Computed values

CdCl2-type NiCl2 / LDA (VWN) / largest local magnetic moment (spin contribution): 1.412 μB [lab value: ordered moment = 2.11 μB (for Ni)]
F2 V1 (space group P42/mnm), +1% biaxial strain in the (001) plane / TPSS / largest local magnetic moment (spin contribution): 2.683 μB
Ni1 Sb1 Sc1 (space group F-43m), on the lattice of ScPtSb / LDA / largest local magnetic moment (spin contribution): 0.000 μB
Ni4 O8 Sn1 (space group R-3m) / r2SCAN / largest local magnetic moment (spin contribution): 1.680 μB